Crystal; Space group; Case; Theory; Remark; Result; experiment
Zr2Ag; I4/mmm; +2% uniaxial strain along [100]; PBEsol; -; calculated bandgap 0.0 eV; -
Pt2NiCd; C2/m, no. 12; +1% (010) biaxial strain, out-of-plane dimension fixed; PBE; -; "density of states N(E) averaged over approximately EF ± 0.2 eV 1.106 states/eV per atom; mean carrier speed at the Fermi energy 2.973 10⁵ m/s; E(ε) − E(0) 4.330 meV/atom; mean in-plane stress σ∥ (positive = tensile) 4.098 GPa"; -
Ga6P4SbAs; Cm, no. 8; -; GFN1-xTB (tight binding); -; lowest ω_opt(Γ) (< 0 if imaginary) 55.49 1/cm; -
magnesium selenate; Cmcm, no. 63; keeping the MnSeO4 lattice; BLYP; -; calculated direct band gap 3.170 eV; -
AuHgPbAs2; Cm, no. 8; -; LDA; -; density of states N(E) averaged over approximately EF ± 0.2 eV 0.332 states/eV per atom; -
Ca2FeMoBi4; P-4m2, no. 115; at 6 gigapascals; PBE; -; "density of states N(E) averaged over approximately EF ± 0.2 eV 0.578 states/eV per atom; degree of spin polarisation around EF -14.94 %; largest atomic spin magnetic moment 2.369 μB"; -
CuPt-ordered GaP0.5As0.5; -; -; PBE; -; K0 68 GPa; -
BaPbZr2O6; Pmm2, no. 25; uniaxial strain ∥ [010]: +1%; PBEsol; -; "cell parameter a 4.159 Å; unit-cell parameter b 8.408 Å; length of lattice vector c 4.189 Å; theoretical density 7.061 g/cm^3; mean nearest-neighbor separation 2.184 Å; smallest first-neighbour distance of barium 2.878 Å"; -
gallium antimonide; -; biaxially strained by +1.5% in the (001) plane; PBEsol; -; E(ε) − E(0) 2.789 meV/atom; -
arsenic; -; nanosheet, both in-plane lattice constants changed by -2%; PBE+D3; -; E_vac − E_VBM 4.0 eV; -
ordered MgSe0.25Te0.75; P-4m2, no. 115; biaxially strained by +0.75% in the (100) plane; PBEsol; -; mean atomic volume 32 Å³/atom; -
Pb2OS; R-3m, no. 166; -; WC; without LO-TO splitting; highest Γ-point phonon frequency 285 1/cm; -
tin monoxide; -; nanosheet, uniaxially strained in-plane by +0.8%, normal to a shortest lattice vector; PBEsol; -; "mean nearest-neighbor separation 2.222 Å; out-of-plane distance between the outermost atoms 2.352 Å; smallest first-neighbour distance of oxygen 2.222 Å; longest O bond length in the first coordination shell 2.229 Å; in-plane transverse strain -0.845 %"; -
ScGe2SbTe5; P3m1, no. 156; biaxially strained by -2% in the (0001) plane; rev-vdW-DF2; -; mean atomic volume 28 Å³/atom; -
FeNi4; C2/m; -; CHGNet 0.3.0 (machine-learned potential); -; mean atomic volume 11 Å³/atom; -
TaWSSe3; Pm; -; r2SCAN+D3(BJ); -; "cell parameter a 5.799 Å; unit-cell parameter b 3.341 Å; length of lattice vector c 12.84 Å; theoretical density 8.461 g/cm^3; mean nearest-neighbor separation 2.493 Å; angle β between the conventional lattice vectors a and c 90.16 deg"; -
indium nitride; P-6m2, no. 187; at 3 gigapascals; PET-OMat-S (machine-learned potential); -; mean atomic volume 13 Å³/atom; InN (P63mc) at ambient pressure: volume = 15.39 Å³/atom (diffraction)
gallium selenide; P6_3/mmc, no. 194; -; LDA; doubtful: it includes the strain energy of another functional's geometry; heat of formation -0.3 eV atom⁻¹; GaSe (phase not stated): formation enthalpy = -158.99 kJ/mol, or -0.82391 eV/atom (298 K)
SnHg2SeTe2; P-3m1; -; PET-OMat-S (machine-learned potential); -; lowest ω_opt(Γ) (< 0 if imaginary) -41.44 1/cm; -
cubic perovskite CsCdF3; Pm-3m; -; PBEsol; doubtful; hole conductivity effective mass (directional harmonic mean) 1.014 m_e; -
ordered Mg0.75Cd0.125Zn0.125Se; Cmmm, no. 65; -; MACE-MPA-0 (machine-learned potential); without LO-TO splitting; highest Γ-point phonon frequency 281 1/cm; -
InGaAl2O6; R3; R3 order with 75% unlike pairs; r²SCAN; -; mean atomic volume 10 Å³/atom; -
beta-titanium; -; -; revPBE; -; mean atomic volume 18 Å³/atom; volume = 17.68 Å³/atom (298 K, diffraction)
MgCdZnO3; P1; P1 order with 53% unlike pairs; PBEsol; -; mean atomic volume 13 Å³/atom; -